* MgO (Fm-3m), (110) surface, 16.5 Å film: PBE electron affinity 2.54 eV [expt.: MgO (Fm-3m): electron affinity 1 eV]
* α-quartz SiO2 (P3221), (0001) facet, 11.0 Å thin film: r2SCAN+D4 electron affinity 4.51 eV [expt.: SiO2 (phase not stated): electron affinity 0.9 eV]
* monoclinic In1 O3 Sc1 (C2/m), (001) facet, 6.6 Å thin film: PBE electron affinity 3.94 eV
* orthorhombic C1 O3 Sr1 (Pnma), (110) facet, 8.4 Å thin film: PBE0@PBE electron affinity 1.56 eV
* zinc-blende CdS (F-43m), (110) facet, 16.8 Å thin film: PBE+D3(BJ) electron affinity 4.65 eV [expt.: CdS (P63mc): electron affinity 4.5 eV (n-type)]
* Ga3AsSb2 (I-4m2), (100) surface, 8.4 Å film: PBE+D3(BJ) electron affinity 4.06 eV
* trigonal Cd2 P2 Sr1 (P-3m1), (0001) facet, 7.3 Å thin film: PW91 electron affinity 3.41 eV
* monoclinic O5 Ta1 V1 (P21/m), (010) facet, 9.3 Å thin film: r2SCAN+rVV10 electron affinity 5.18 eV
* SnSi3 (Pmn21), (100) surface, 8.1 Å film, hydrogen-capped: PBEsol electron affinity 3.60 eV
* rock-salt SnSe, (001) facet, 9.0 Å thin film: r2SCAN electron affinity 3.74 eV [expt.: SnSe (orthorhombic (GeS-type, Pnma)): electron affinity 4.03 eV ((100) face, photoemission plus optical absorption)]
* β-Sn3N4 (P63/m), (0001) surface, 8.6 Å film: LDA electron affinity 6.02 eV
* FeTa2O6 (P42/mnm), (100) surface, 4.8 Å film: HSE06 electron affinity 4.50 eV
* Ga2Al3P2As3 (Imm2), (100) surface, 4.0 Å film: PBE electron affinity 3.67 eV
* Ge3 N4, thin film exposing the (0001) face, ca. 8 Å thick, outermost nitrogen exchanged for arsenic: PBE electron affinity 4.58 eV
* tetragonal Ga1 N3 Sc2 (I4/mmm), (001) facet, 6.6 Å thin film: PBE electron affinity 2.40 eV
* trigonal Ba1 Cd2 P2 (P-3m1), (10-11) facet, 6.9 Å thin film: RPBE electron affinity 2.33 eV
* rhombohedral Ge1 Sb2 Se4 (R3m), two-dimensional structure, 1 ML: r2SCAN (remark: doubtful) electron affinity 5.52 eV
* tetragonal Cd2 S1 Se1 (P4/mmm), (110) facet, 5.5 Å thin film: r2SCAN electron affinity 4.41 eV
* tetragonal Bi2 O2 Se1 (I4/mmm), (101) facet, 3.7 Å thin film: PBEsol electron affinity 3.45 eV
* rutile TiO2 (P42/mnm), (101) facet, 9.9 Å thin film: PBEsol electron affinity 4.61 eV [expt.: TiO2 (rutile, P42/mnm): electron affinity 3.9 eV (approximate)]
* trigonal Cd3 S2 Se1 (P3m1), (11-20) facet, 8.5 Å thin film: HSE06 electron affinity 4.02 eV
* GaAlAs2 (Pmn21), (100) surface, 8.1 Å film: HSE06 electron affinity 3.56 eV
* monoclinic Mo1 Se1 Te3 W1 (Pm), two-dimensional structure, 1 ML: LDA (remark: doubtful) electron affinity 4.14 eV
* Sn4SeS7 (P3m1), sheet, 1 layer: HSE06@PBE (remark: doubtful) electron affinity 4.93 eV